Within VASP (LDA), 30 nm of silicon doped with phosphorus to 1×10²¹ cm⁻³ over a background boron concentration of 1×10¹⁸ cm⁻³ following a 0.1 s anneal at 1250 °C with 0.4 times the interstitial density is found to have a sheet resistance R_s of 106 Ω/sq and a surface active concentration C_act of 40.7 10¹⁹ cm⁻³. Within our DFT code (PBE-D4), SiO2-STF at T = 330 K and P = 1.5 bar (10% SF6 in N2, desorption at 0.02 bar) is found to have a share released of 1.80 %. Within r2SCAN+rVV10, tetragonal lithium nitridoborate in P42/mnm is found to have a mean atomic volume of 9 Å³ per atom. As measured, Li3BN2 (P42/mnm) has a volume of 9.45 Å³/atom (diffraction). orthorhombic La4NiN in Cmcm was studied in r²SCAN, where its mean atomic volume equals 26 Å³ per atom. Within r²SCAN, hexagonal Co2Al5 in P63/mmc is found to have a formation enthalpy of -0.4 eV atom⁻¹. When Co2Al5 (P63/mmc) is measured, the formation enthalpy is -70 kcal/mol, or -0.434 eV/atom (hexagonal). Within our DFT code (r2SCAN), WS2:Nb ([Nb] = 10^20 cm⁻³, growth temperature 900 °C, anion share 0.7) is found to have a log₁₀ of the valence-band hole concentration in cm⁻³ of 20.00 and a chemical-potential supersaturation of -0.398 eV. Within our DFT code (PBEsol), WSe2: monolayer WSe2 with 1 Au, 1 F and 2 W added, and 3 Se removed, structure dd4c5a is found to have an energy relative to the initial configuration of -0.12 eV. ZnB2S4 in P21 was studied in HSE06, where its calculated minimum vertical gap between the valence and conduction bands equals 3.11 eV. Within r²SCAN, orthorhombic PdAl3 in Pnma is found to have a net magnetic moment μ of 0.0 μB per atom. Within r2SCAN+rVV10, a (110)-oriented tetragonal Ba2As surface in I4/mmm is found to have an E_surf of 0.4 J/m2. Within r2SCAN+rVV10, the (110) surface of RbTlF2 in P4/nmm (remark: perhaps lowered by a distortion) is found to have an E_surf of 0.4 J/m2. a (0001)-oriented rhombohedral bismuth sulfide chloride surface in R-3m was studied in r2SCAN+rVV10, where its E_surf equals 0.2 J/m2. Within r²SCAN, tetragonal rubidium orthosilicate in P42/nmc is found to have a mean atomic volume of 19 Å³ per atom. Within r²SCAN, monoclinic hafnium(IV) nitride in C2/m is found to have a mean atomic volume of 13 Å³ per atom. As measured, Hf3N4 (I-43d) has a volume of 10.75 Å³/atom (diffraction). Within PBE, H in Cu with 50 ppm Ti at 168 °C and −1.5 GPa (remark: positive pressure is hydrostatic tension) is found to have a migration energy E_m of 0.369 eV and a binding energy to the trap of 0.175 eV. Within r²SCAN, Th4CuAl7 in Fmm2 is found to have a mean atomic volume of 23 Å³ per atom. Within r²SCAN, tetragonal Mg2Pt2SnSi in I-42d is found to have a net magnetic moment μ of 0.0 μB per atom. monoclinic Li3LuI6 in C2 was studied in r2SCAN+rVV10, where its density equals 4.63 g/cm3, its energy above the convex hull of competing phases equals 24 meV/atom and its E_coh equals 3.21 eV atom⁻¹. Cs2KInBr6:Mo³⁺ at 3 GPa was studied in embedded-cluster CASCI(3,5) on r2SCAN orbitals, where its ²E energy equals 1.212 eV, its ⁴A_2 → ⁴T_2 absorption energy equals 2.589 eV, its Stokes shift of the ⁴T_2 band equals 0.446 eV and its luminescence energy equals 1.212 eV. Within RPBE, a (0001)-oriented rhombohedral Co2PtCu surface in R-3m is found to have a C adsorption energy (RPBE) of 3.48 eV, a DFT-RPBE CH3 adsorption energy of 0.83 eV and a ΔE(*C) − ΔE(*CH3) (GGA-RPBE) of 2.65 eV. rhombohedral Li2Ce4N4S3 in R3m was studied in r2SCAN+rVV10, where its mean atomic volume equals 17 Å³ per atom. a (100)-oriented orthorhombic NbRh surface in Pmma was studied in PBE, where its WF equals 4.2 eV. Si grown at 1200 °C and doped with In to 10^16 cm⁻³ was studied in HSE (25% exact exchange in Si, 33% in Ge) defect energies with mass action (remark: an upper limit), where its log10 of the compensating charge density in e/cm³ equals 12. Within r²SCAN, orthorhombic LuCu2InO4 in Pnnm is found to have a formation enthalpy of -1.9 eV atom⁻¹. rhombohedral LiCuNb2S4 in R-3m was studied in r²SCAN, where its area-averaged γ of the equilibrium crystal shape (ECS) equals 1.00 J/m2, its largest {hkl} Wulff area fraction equals 42 %, its ECS flatness equals 1.69, its Wulff shape elongation equals 1 and its formation energy of a 5 nm nanoparticle equals -1.065 eV atom⁻¹. tetragonal lead diiodide in P4/nmm was studied in r2SCAN+rVV10, where its formation enthalpy equals -0.6 eV atom⁻¹. In the lab, PbI2 (P-3m1) shows a formation enthalpy of -41.77 kcal/mol (298 K). Within HSE06, rhombohedral TlZn2TaO6 in R3 is found to have a calculated minimum vertical gap between the valence and conduction bands of 3.54 eV. a (131)-oriented orthorhombic YCoSi2 surface in Cmcm was studied in RPBE, where its H adsorption energy (RPBE) equals -0.28 eV, its N adsorption energy (RPBE) equals -0.78 eV and its hydrogen adsorption energy minus nitrogen adsorption energy calculated with the RPBE functional equals 0.50 eV. Nb2WTc in Fm-3m was studied in r2SCAN+rVV10, where its mean atomic volume equals 16 Å³ per atom. the 4H polytype of SiC containing 10^17.5 B dopant atoms/cm³ after growth at 1400 °C in a 10^−1 bar hydrogen ambient with anion share 0.9 was studied in VASP (PBEsol with hybrid band edges) (remark: hydrogen from H2 or its compound with the anion, whichever gives it the lower chemical potential), where its log₁₀ of the valence-band hole concentration in cm⁻³ equals 15.54, its log10 of the compensating charge density in e/cm³ equals 13.37 and its chemical-potential supersaturation equals -0.319 eV. orthorhombic Nd3CuAl5 in Imma was studied in r²SCAN, where its formation enthalpy equals -0.5 eV atom⁻¹. a (11-22)-oriented hexagonal ruthenium monoboride surface in P-6m2 was studied in r²SCAN, where its WF equals 4.4 eV.